DFT results

At the optB86b-vdW level, Li3VO4 (I-42m) shows a cell volume per atom of 10.6 Å^3/atom. In experiments on Li3VO4 (Pmn21), the volume is 10.65 Å³/atom (diffraction).
At the rev-vdW-DF2 level, Pt2Se3Te (P3m1) shows a D(E) averaged from about 0.2 eV below to about 0.2 eV above E_F of 0.309 states/eV per atom.
According to WC, Mo2Nb2RhTa (I4mm) (remark: doubtful: it includes the strain energy of another functional's geometry) has an enthalpy of mixing ΔH_mix from the P4/mmm end members Ta3Mo2Rh and Nb3Mo2Rh of 0.394 meV per atom.
At the r2SCAN+D3(BJ) level, HfS4Se6Ti4 (P3m1) (under uniaxial strain of -2.4% in the [1-100] direction) (remark: without LO-TO splitting) shows a highest Γ-point phonon frequency of 376 cm^-1.
According to hybrid DFT (HSE06), InGaS2Se (Cm) (+2.25% biaxial strain in the (001) plane, other dimensions held) (remark: without LO-TO splitting) has a highest Γ-point phonon frequency of 324 cm^-1.
At the HSE06+BSE level, C2KNa (Pmmn) shows a ground-state direct-exciton binding energy of 1.835 eV, an excitation energy of the lowest-lying bright excitonic state of 4.277 eV and an index of refraction n at a wavelength of 589 nm accounting for electron-hole attraction of 1.809.
At the AFQMC level, SrSbBiO6 (P312) shows an E_coh per atom of 4.363 eV per atom.
At the DFT (PBEsol) level, AgCuScSi (F-43m) (constrained to the ScAgCuAl lattice) shows a D(E) averaged from about 0.2 eV below to about 0.2 eV above E_F of 0.327 states/eV per atom, an average v_F of 7.318 10⁵ m/s, an intraband plasma frequency ω_p (isotropic average) of 5.449 eV and a direction-averaged ρλ of 12.68 10⁻¹⁶ Ω m².
At the DFT (r2SCAN) level, GeSi2Sn (Cm) (under uniaxial strain of -1.5% in the [010] direction) shows a lowest ω_opt(Γ) (< 0 if imaginary) of 27.58 cm^-1.
According to DFT (PBEsol), Au2Si2Y (I4/mmm) (constrained to the YCu2Si2 lattice) has a D(E) averaged from about 0.2 eV below to about 0.2 eV above E_F of 0.189 states/eV per atom.
According to DFT (r2SCAN), Ni6SnTa (P4/mmm) has a D(E) averaged from about 0.2 eV below to about 0.2 eV above E_F of 0.546 states/eV per atom.
At the DFT (r2SCAN) level, Sr2ZnAl (R3m) shows a formation energy of -0.22 eV per atom.
According to r2SCAN+D3(BJ)+SOC, hexagonal niobium diboride (shear strain of +1.2% between the [11-20] and [0001] directions) has a D(E) averaged from about 0.2 eV below to about 0.2 eV above E_F of 0.324 states/eV per atom, an average v_F of 8.652 10⁵ m/s, a total energy per atom referenced to zero strain of 1.022 meV per atom and a σ_shear of 2.939 GPa.
At the r2SCAN+D3(BJ)-ATM level, K3LuO8Ta2 (P-3m1) (constrained to the K3LuV2O8 lattice) (remark: without LO-TO splitting) shows a highest Γ-point phonon frequency of 959 cm^-1.
At the RPA@r2SCAN level, AlHgIS (P3m1) shows a formation energy of -0.83 eV per atom.
According to SevenNet-0 (machine-learned potential), Sc3Zn2Ga (P4/mmm) has a lowest ω_opt(Γ) (< 0 if imaginary) of 73.19 cm^-1.
According to r2SCAN+D3(BJ)-ATM, CdI4LiNa (P2/m) has a highest Γ-point phonon frequency of the simulation cell of 228.2 cm^-1.
According to hybrid DFT (HSE06), AuIn2PtTi2 (P-6m2) has a formation energy of -0.48 eV per atom.
At the DFT (PBEsol) level, Hg7S2Te5 (R3m) (remark: without LO-TO splitting) shows a highest Γ-point phonon frequency of 246 cm^-1.
At the hybrid DFT (HSE06) level, Al6ScTi (Fm-3m) shows a computed bandgap of 0.00 eV.
At the DFT (LDA) level, Cs2PdSe2 (Immm) shows a cell volume per atom of 29.9 Å^3/atom.
At the DFT (r2SCAN) level, CdMgSSe (P3m1) (+2% (0001) biaxial strain) (remark: without LO-TO splitting) shows a highest Γ-point phonon frequency of 325 cm^-1.
According to DFT (r2SCAN), Ba2IrO4 (I4/mmm) (under uniaxial strain of -1% in the [110] direction) has a lowest ω_opt(Γ) (< 0 if imaginary) of 94.10 cm^-1.
According to SevenNet-0 (machine-learned potential), MoPd3 (I4/mmm) has a cell volume per atom of 15.3 Å^3/atom.